Simulation summary

CaMg2Se3Te3Y3 [Cm] by DFT-LDA (remark: doubtful: it includes the strain energy of another functional's geometry) -> excess enthalpy over a mechanical mixture of R3m CaYTeSe and R3m MgYTeSe 11.08 meV/atom
CsSnH [P21/m] by PBEsol+SOC -> hole effective mass m_h* harmonically averaged over directions 1.111 m_e, modulus of rigidity (Hill average) 5.86 GPa, Young's modulus (Voigt–Reuss–Hill average) 15.10 GPa, Poisson's ratio ν_H in the Hill approximation 0.289, polycrystalline longitudinal elastic wave velocity v_l 2.136 km s⁻¹
BaCd2Sb [P4mm] by PET-OMat-S (machine-learned potential) -> second-order elastic constant C11 40.16 GPa, second-order elastic constant C12 21.94 GPa, second-order elastic constant C13 18.20 GPa, second-order elastic constant C33 26.90 GPa, second-order elastic constant C44 -0.72 GPa
In2MgN4Zr [I-42m] by HSE (remark: without LO-TO splitting) -> top zone-centre optical mode 705 cm-1
KNa2P [Fm-3m] by GGA-PBEsol -> bulk modulus K 25 GPa
CoNi3 [I4/mmm] by r²SCAN -> magnetic moment 0.99 μB/atom; vs expt.: CoNi3 (alloy, Fm-3m): saturation moment per atom = 0.9625 μB (magnetic induction)
Cd3HgSe6Zn2 [Cm] by HSEsol -> mean atomic volume 26.0 A^3/atom
Al5Ga [Cmmm] by r²SCAN -> ΔE_f 0.03 eV/atom
Cl [Cmce], at 4 GPa by PET-OMAD-S+D3(BJ) (machine-learned potential) -> mean atomic volume 19.9 A^3/atom; vs expt.: Cl (Cmce) at ambient pressure: volume = 29.05 Å³/atom (diffraction)
Cl6CsMoNa [P312], ε_biax = -1.2% in the (0001) plane by TASK (remark: doubtful: the run may have ended in a false, metastable or unconverged electronic or spin state) -> N(E) within ~0.2 eV of E_F 0.814 states/eV per atom, spin polarization near E_F 100 %, maximum spin magnetic moment on a single atom 1.913 Bohr magnetons
CdCl6Cs2Sr [Fm-3m] by DFT-LDA -> calculated band gap 3.82 eV
As2O6Ra [P-31m] by PET-MAD-S 1.6 (machine-learned potential) -> softest optical mode frequency at q = 0 (negative if unstable) 87.78 cm-1
Al4As3In3P4 [R3m], pressurized to 3 GPa by r²SCAN -> softest optical mode frequency at q = 0 (negative if unstable) 33.50 cm-1
V2WC2 [R3m] by HSE -> calculated band gap 0.00 eV
Mg3BN3 [P4/mmm], -1% uniaxial strain along [001] by WC -> calculated band gap 0.17 eV
BaGeZn [P-6m2] by HSE (remark: doubtful: it includes the strain energy of another functional's geometry) -> ΔE_f -0.54 eV/atom
Ba2N2Br [C2/c], -1.6% uniaxial strain along [100] by HSE -> calculated band gap 0.00 eV
AlAu5Cd [P4/mmm] by r²SCAN -> ΔE_f -0.24 eV/atom
ordered PbS0.6Se0.4 [C2/m] by GGA-PBEsol (remark: doubtful) -> hole effective mass m_h* harmonically averaged over directions 0.117 m_e
Pt2SSe5Ta [P3m1], ε_biax = -1.6% in the (0001) plane by rVV10 -> N(E) within ~0.2 eV of E_F 0.280 states/eV per atom, E(ε) − E(0) 5.043 meV/atom, average of the two in-plane principal stresses (tension taken as positive) -2.370 GPa
ScGa3Se2Te4 [R3m] by r2SCAN+rVV10 -> mean atomic volume 26.1 A^3/atom
Ag2Al3Sr [P6/mmm] by r²SCAN -> ρ(300 K) 11.2 μΩ·cm
NbTa2W3 [P4/mmm] by PBEsol+DMFT -> long-time d-shell moment in the paramagnet (maximum over sites) 0.000 Bohr magnetons, largest unscreened (instantaneous) d-shell local moment 1.703 Bohr magnetons, effective mass enhancement 1.011
CGeSn [P3m1] by rVV10 -> ΔE_f 1.05 eV/atom